Formula & Space group & System & Functional & Remark & Result & measured \\
\hline
KLi2SbSe4 & I-42m & - & PET-OMAD-S (machine-learned potential) & - & volume 26.7 Å³/atom & - \\
AgPd$_{4}$Sc$_{3}$ & R$\bar{3}$m & - & r2SCAN+SOC & - & density of states within about 0.4 eV of the Fermi level 0.567 states/eV per atom & - \\
AuCu5 & - & (10-10) film, about 12 Å thick ({11-20} on the underlying hexagonal axes) & r2SCAN & - & calculated band gap 0.00 eV & - \\
AlCoTi(100) surface & Cmcm & 7.7 Å thick & PBEsol & - & surface energy 2.22 J/m2 & - \\
In$_{4}$Mg$_{4}$Ba$_{5}$ & C2/m & - & PBEsol & doubtful: it relaxed to a cell whose proportions differ from the given one's by over 8% & formation energy -0.31 eV/atom & - \\
Pd$_{3}$B & Pnma & Ag$_{\mathrm{Pd}}$ (14-fold site), 8.33% Ag doping & AM05 & - & density of states within about 0.4 eV of the Fermi level 0.392 states/eV per atom & - \\
TiZrSe$_{4}$ & P2/m & Li$_{\mathrm{Ti}}$, 1 out of 4 & optB88-vdW & doubtful: it includes the strain energy of another functional's geometry & substitution energy 2.81 eV & - \\
PdTl2F6 & Fm-3m & (110) surface, 9.0 Å film & HSE06 & - & electron affinity 4.72 eV & - \\
Pt$_{3}$Ti$_{3}$Ge$_{2}$Si(100) surface & Imm2 & 8.3 Å thick & WC & doubtful: it includes the strain energy of another functional's geometry & surface energy 2.27 J/m2 & - \\
vacancy-ordered double perovskite cesium tellurium chloride(111) surface & - & 6.0 Å thick & PBE0@PBE & - & calculated band gap 4.31 eV & bulk Cs2TeCl6 (Fm-3m): optical gap 3.15 eV (powder, 300 K, UV-vis absorption) \\
Cd$_{3}$STe$_{2}$(11$\bar{2}$0) surface & P3m1 & 4.4 Å thick & PET-OMAD-S (machine-learned potential) & - & surface energy 0.21 J/m2 & - \\
Au$_{3}$Sb$_{2}$ & - & film, in (0001) orientation,, roughly 8 Å in thickness, outermost Au sites occupied by Cu & HSE06 & doubtful & density of states within about 0.2 eV of the Fermi level 0.388 states/eV per atom & - \\
Ti$_{3}$Hf$_{2}$CN$_{4}$(110) surface & I4mm & 8.7 Å thick & PBEsol & - & density of states within about 0.2 eV of the Fermi level 0.359 states/eV per atom & - \\
ZrYSe$_{3}$ & P2$_{1}$/m & - & r2SCAN & - & lattice constant a 7.809 Å; lattice constant b 3.886 Å; lattice constant c 8.077 Å; density 5.701 g/cm³; mean distance to the nearest neighbour 2.724 Å; β of the conventional cell 97.67 ° & - \\
Cs$_{2}$Br$_{2}$ClF$_{3}$ & P3m1 & - & r2SCAN & doubtful & hole mass (harmonic mean over directions) 7.229 m_e & - \\
Cu$_{6}$Au$_{5}$Pt(001) surface & Immm & 5.9 Å thick & HSE06 & - & calculated band gap 0.00 eV & - \\